Simulation summary

crystal & symmetry & system & theory & remark & result & experiment \\
\hline
tetragonal HfGeTe & P4/nmm & - & r²SCAN & - & density 8.83 g/cm³; energy above competing phases -23 meV/atom; cohesive energy 4.93 eV/atom; states at Fermi level 0.20 per eV per atom & density 9.88 g/cm³ (tetragonal, X-ray density) \\
monoclinic AgPH$_2$Se$_2$ & C2/m & - & rev-vdW-DF2 & - & energy of formation -0.03 eV/atom & - \\
orthorhombic WOBrF & Immm & - & r2SCAN+rVV10 & the magnetic order is undecided & size of the spin polarisation at Fermi level 10 % & - \\
TaWO5I & Cm & - & r2SCAN, of the electrons alone & - & birefringence 0.377; refractive index 2.374 & - \\
trigonal SrPb$_2$F$_6$ (strontium lead fluoride) & P$\bar{3}$m1 & - & r²SCAN & - & net moment 0.00 μB/atom & - \\
tetragonal TlSn$_2$I$_5$ (thallium tin iodide) & I4/mcm & - & r2SCAN+rVV10 & or more & electron mass in the heaviest direction 50 mₑ & - \\
orthorhombic K$_3$Pd$_2$AuH$_7$ (potassium palladium gold hydride) & Pmmm & - & r2SCAN+rVV10, from the Fermi surface & - & mean plasma frequency 4.94 eV & - \\
La2SnPo & R-3m & no spin & r²SCAN & - & energy of formation -1.28 eV/atom & - \\
Pt4Cd3Ge5 & P-43m & - & GGA-PBEsol & - & volume 19.1 Å³/atom & - \\
trigonal CuSH & P$\bar{3}$m1 & - & HSE06+D3 & - & energy of formation -0.14 eV/atom & - \\
ZrPdSb & P63mc & - & r²SCAN & - & volume 20.1 Å³/atom & ZrPdSb (Pnma): volume 19.17 Å³/atom (diffraction) \\
Zn2Mo3O8 & P213 & - & r²SCAN & - & volume 11.6 Å³/atom & Zn2Mo3O8 (P63mc): volume 11.00 Å³/atom (18 K, diffraction) \\